Zr2TiVC4 in Pmmm, +2% uniaxial strain along [100] by GGA-PBE -> lattice constant a 3.257 Å, lattice constant b 4.465 Å, lattice constant c 6.360 Å, density 5.912 g/cm³, mean distance to the nearest neighbour 2.233 Å, shortest distance from C to its first shell of neighbours 2.232 Å
WMoSe₄, ultrathin sheet, +1.5% uniaxial strain in its plane, at right angles to a shortest lattice vector by GGA-PBEsol -> lattice constant a 3.262 Å, lattice constant b 5.752 Å, mean distance to the nearest neighbour 2.521 Å, height between the outermost atoms 3.325 Å, shortest distance from Se to its first shell of neighbours 2.519 Å, longest distance from Se to its first shell of neighbours 2.535 Å
orthorhombic W₂MoSi₆ in No. 21 by GGA-PBE -> lattice constant a 4.616 Å, lattice constant b 8.004 Å, lattice constant c 6.638 Å, density 8.561 g/cm³, mean distance to the nearest neighbour 2.574 Å, shortest distance from Mo to its first shell of neighbours 2.583 Å
tetragonal CuAgIn₅Sn in No. 99, at 1.5 GPa by r²SCAN -> lattice constant a 3.165 Å, lattice constant c 17.68 Å, density 8.104 g/cm³, mean distance to the nearest neighbour 2.974 Å, shortest distance from Cu to its first shell of neighbours 2.806 Å, longest distance from Cu to its first shell of neighbours 2.810 Å
LaFeO3 in R-3c, at 4 GPa by GGA-PBEsol -> lattice constant a 5.396 Å, lattice constant c 13.00 Å, density 7.379 g/cm³, mean distance to the nearest neighbour 2.021 Å, shortest distance from O to its first shell of neighbours 1.913 Å, longest distance from O to its first shell of neighbours 1.913 Å; vs observed: LaFeO3 (orthorhombic perovskite, Pbnm setting, Pnma) at ambient pressure: density 6.656 g/cm³ (X-ray density)
rhombohedral Cd₂Zn₂SeTe₃ in No. 160 by GGA-PBE -> lattice constant a 4.447 Å, lattice constant c 43.72 Å, density 5.438 g/cm³, mean distance to the nearest neighbour 2.681 Å
trigonal RuCoNiSi₆ in No. 156, -1.5% biaxial strain in the (0001) plane by GGA-PBE -> lattice constant a 3.781 Å, lattice constant c 9.878 Å, density 5.258 g/cm³, mean distance to the nearest neighbour 2.324 Å, shortest distance from Ru to its first shell of neighbours 2.403 Å, longest distance from Ru to its first shell of neighbours 2.555 Å
tetragonal NbAg in No. 123, +3% biaxial strain in the (001) plane by GGA-PBEsol -> lattice constant a 2.825 Å, lattice constant c 4.288 Å, density 9.746 g/cm³, mean distance to the nearest neighbour 2.825 Å, shortest distance from Ag to its first shell of neighbours 2.825 Å, longest distance from Ag to its first shell of neighbours 2.930 Å
monoclinic MgZnSi₂N₄ in No. 7, at 10 GPa by GGA-PBEsol -> lattice constant a 4.933 Å, lattice constant b 5.168 Å, lattice constant c 7.959 Å, density 4.203 g/cm³, mean distance to the nearest neighbour 1.795 Å, shortest distance from N to its first shell of neighbours 1.717 Å
monoclinic RuPtInSb in No. 8 by r²SCAN -> lattice constant a 12.95 Å, lattice constant b 4.279 Å, lattice constant c 5.598 Å, density 11.46 g/cm³, mean distance to the nearest neighbour 2.690 Å, β of the conventional cell 95.41 °
orthorhombic ZrTaNb₂N₄ in No. 25, +1.2% biaxial strain in the (001) plane by GGA-PBEsol -> lattice constant a 3.037 Å, lattice constant b 5.570 Å, lattice constant c 5.160 Å, density 9.780 g/cm³, mean distance to the nearest neighbour 2.204 Å, shortest distance from Ta to its first shell of neighbours 2.196 Å
CuGaSSe in P3m1, -1.5% uniaxial strain along [0001] by GGA-PBEsol -> lattice constant a 3.870 Å, lattice constant c 6.208 Å, density 5.037 g/cm³, mean distance to the nearest neighbour 2.291 Å, shortest distance from Se to its first shell of neighbours 2.334 Å, longest distance from Se to its first shell of neighbours 2.339 Å
tetragonal HfZr₃O₈ in No. 115, +0.75% biaxial strain in the (001) plane by GGA-PBEsol -> lattice constant a 3.606 Å, lattice constant c 10.31 Å, density 7.186 g/cm³, mean distance to the nearest neighbour 2.079 Å, shortest distance from O to its first shell of neighbours 2.075 Å, longest distance from O to its first shell of neighbours 2.081 Å
rhombohedral Cd₂AlNbS₆ in No. 146 by GGA-PBE -> lattice constant a 6.393 Å, lattice constant c 18.42 Å, density 4.103 g/cm³, mean distance to the nearest neighbour 2.414 Å
monoclinic SnGeSe₄ in No. 10 by PBE+D3(BJ) -> lattice constant a 5.915 Å, lattice constant b 3.723 Å, lattice constant c 6.467 Å, density 5.915 g/cm³, mean distance to the nearest neighbour 2.620 Å, β of the conventional cell 90.04 °
layered perovskite KLaTiO₄, at 2.5 GPa by GGA-PBEsol -> lattice constant a 3.796 Å, lattice constant c 13.27 Å, density 5.036 g/cm³, mean distance to the nearest neighbour 2.098 Å, shortest distance from K to its first shell of neighbours 2.671 Å, longest distance from K to its first shell of neighbours 2.694 Å; vs observed: KLaTiO4 (P4/nmm) at ambient pressure: a = 3.841, c = 13.47 Å (298 K, diffraction)